Y5As3 (P63/mcm) | r2SCAN (remark: the magnetic order is undecided) | maximum local moment m_max: 0.20 μB | magnetization: 0.00 T | magnitude of the spin polarization at the Fermi level: 0.00 % | E(lowest non-FM order) − E(FM): -1 meV per magnetic atom
CuNb2O6 (I222) | r²SCAN+U | maximum local moment m_max: 0.70 μB | magnetization: 0.00 T | E(lowest non-FM order) − E(FM): -4 meV per magnetic atom
BiO4Ru (P21/c) | r²SCAN+U | maximum local moment m_max: 1.42 μB | magnetization: 0.00 T | E(lowest non-FM order) − E(FM): -115 meV per magnetic atom
Nb2Ni4O9 (P-3c1) | r²SCAN+U | maximum local moment m_max: 1.69 μB | magnetization: 0.00 T | E(lowest non-FM order) − E(FM): -9 meV per magnetic atom
CrN (P63/mmc) | r2SCAN | maximum local moment m_max: 2.19 μB | magnetization: 0.00 T | E(lowest non-FM order) − E(FM): -422 meV per magnetic atom [experimental value: CrN (orthorhombic antiferromagnetic, Pnma): ordered moment = 2.36 μB (for Cr, neutron diffraction)]
Ni5MnTi2O12 (R3) | r²SCANh | maximum local moment m_max: 2.53 μB | magnetization: 0.00 T | E(lowest non-FM order) − E(FM): -32 meV per magnetic atom
Ni3O6W (R3) | r²SCAN+U | maximum local moment m_max: 1.68 μB | magnetization: 0.00 T | E(lowest non-FM order) − E(FM): -7 meV per magnetic atom
Se8Ta5 (P63/mmc) | r²SCAN+rVV10 | maximum local moment m_max: 0.80 μB | magnetization: 0.06 T | magnitude of the spin polarization at the Fermi level: 53 % | E(lowest non-FM order) − E(FM): 13 meV per magnetic atom